| crystal | symmetry | case | theory | V/N [Å³ per atom] | measured |
|---|---|---|---|---|---|
| Cu$_{2}$Ga$_{4}$S$_{6}$IBr | P1, triclinic | at 4.5 GPa | r2SCAN | 20 | - |
| C2N2S | Pbca | - | PET-OMat-S+D3(BJ) (machine-learned potential) | 17 | volume 18.88 Å³/atom (diffraction) |